Calculated properties

Formula & Space group & Case & Theory & Remark & Result & experiment \\
\hline
ZnLi2Si2Te2Se4 & Fdd2 & - & r2SCANh & - & calculated minimum vertical gap between the valence and conduction bands 3.12 eV; calculated E_g (with SOC) 2.78 eV; ρ_calc 4.17 g/cm^3; E_compound − E_competing phases 23 meV/atom & - \\
NH4InSeS & I212121 & - & G0W0 with spin-orbit coupling & - & calculated electronic band gap 3.18 eV & - \\
Ni6Fe3H8 & C2/m & - & r2SCAN meta-GGA & - & net magnetic moment μ 0.00 μ_B/atom & - \\
Sn2Au2MgY & P-4m2 & slab: large & RPBE & - & E_ad of H using RPBE -0.08 eV & - \\
RbCuSi2 & Fd-3m & (110) surface & r2SCAN meta-GGA & - & surface energy 0.58 J/m2 & - \\
Lu2O3 & Ia-3 & - & HSE06 hybrid DFT & - & calculated minimum vertical gap between the valence and conduction bands 5.36 eV; calculated E_g (with SOC) 5.32 eV & band gap = 5.5 eV, band gap = 5.5 eV (optical edge) \\
ZnSrSe2 & Pnma & (100) surface & r2SCAN meta-GGA & - & surface energy 0.44 J/m2 & - \\
V2SnBr6 & P-1 & - & r2SCAN+rVV10 & - & formation enthalpy -1.05 eV per atom & - \\
Ge2Sb2Te3 & R-3m & - & a learned potential, on a structure that the potential relaxed and DFT didn't & - & MLIP-relaxed volume (no DFT relaxation) 27.40 Å^3/atom; MLFF formation energy E_form of the MLFF-optimised structure without DFT re-optimisation -0.026 eV per atom; energy relative to competing phases from a machine-learning potential, on a geometry optimized with the potential but not with DFT 65 meV/atom & - \\
ZnLi2GeO4 & Pc & - & r2SCAN meta-GGA & - & V/N 10.8 Å^3/atom & - \\
GeNb2Mo2S8 & P21/c & - & r2SCAN+rVV10 & - & ρ_calc 4.73 g/cm^3; E_compound − E_competing phases 19 meV/atom; atomisation energy per atom 5.19 eV per atom & - \\
RbTaO3 & Pm-3m & - & HSEsol & - & calculated minimum vertical gap between the valence and conduction bands 3.89 eV; calculated E_g (with SOC) 3.31 eV; ρ_calc 8.16 g/cm^3; E_compound − E_competing phases 23 meV/atom & - \\
H3OHgF3 & R3c & - & r2SCAN+rVV10 & - & shear modulus μ 18 GPa; Young's modulus (Y) 49 GPa & - \\
Hf2NS & P63/mmc & - & r2SCAN meta-GGA & - & ρ_calc 11.65 g/cm^3; atomisation energy per atom 6.76 eV per atom; density of states at the Fermi energy 0.39 per eV per atom & - \\
LuYSc2O6 & R-3 & - & r2SCAN meta-GGA & - & net magnetic moment μ 0.00 μ_B/atom & - \\
Hf9C4N6 & P-1 & temperature: 1600 & PET-MAD & - & difference between the highest and lowest coefficients of linear thermal expansion along the lattice axes over 300–1600 K, from molecular dynamics with a universal machine-learning interatomic potential 1.0 10⁻⁶/K & - \\
Ti2Au2AgLiO6 & Cmcm & - & r2SCAN meta-GGA & - & net magnetic moment μ 0.00 μ_B/atom & - \\
La3O4I & P4/mmm & - & r2SCAN meta-GGA & - & V/N 21.1 Å^3/atom & - \\
Ir3Si & Cmcm & (131) surface & r2SCAN meta-GGA & on (131), O nearest to Si, H to Ir & dissociation barrier of adsorbed H2O (r2SCAN) 0.31 eV; TS energy for H2O bond scission calculated with the r2SCAN meta-GGA -0.31 eV & - \\
valentinite (Sb2O3) & - & - & G0W0 from r2SCAN (with r2SCAN's spin-orbit coupling added) & - & calculated lowest direct G₀W₀ quasiparticle gap including SOC 3.50 eV; smallest vertical gap minus band gap by single-shot GW including spin-orbit effects 0.00 eV & - \\
LuGe2 & Cmmm & - & r2SCAN meta-GGA & - & V/N 20.2 Å^3/atom & - \\
Zn4S3Cl2 & Cmc21 & (010) surface & r2SCAN+rVV10 & - & ionization energy 8.03 eV & - \\
Be2CaN2 & I4/mcm & - & r2SCAN meta-GGA & - & ρ_calc 2.73 g/cm^3; E_compound − E_competing phases -94 meV/atom; atomisation energy per atom 5.12 eV per atom & - \\
PtRhAs & P-62m & - & r2SCAN meta-GGA & - & formation enthalpy -0.32 eV per atom & - \\
Rb3NdSb2O6 & P-3m1 & - & r2SCAN meta-GGA & - & V/N 21.1 Å^3/atom & - \\
Fe5Co4Si & Cmmm & (151) surface & r2SCAN meta-GGA & - & surface energy 2.55 J/m2 & - \\
Al15AuCu8Ag8S32 & P-4 & - & r2SCANh & - & max. atomic moment 0.25 μ_B; magnetisation μ_0M 0.02 T & - \\
HfCa2O4 & P4122 & - & r2SCAN meta-GGA & - & bulk modulus 121 GPa & - \\
La2Ag2Sn3 & Cmcm & - & r2SCAN meta-GGA & - & calculated electronic band gap 0.00 eV & - \\
MnK2As2O6 & P21 & - & r2SCAN+U & - & max. atomic moment 4.08 μ_B; magnetisation μ_0M 0.00 T; energy of the lowest non-ferromagnetic order relative to the ferromagnetic state -2.8 meV per magnetic atom & - \\
AlLaN2 & I-42d & - & r2SCAN meta-GGA & - & net magnetic moment μ 0.00 μ_B/atom & - \\
YAgOTe & P4/nmm & - & r2SCAN meta-GGA & - & bulk modulus 77 GPa & - \\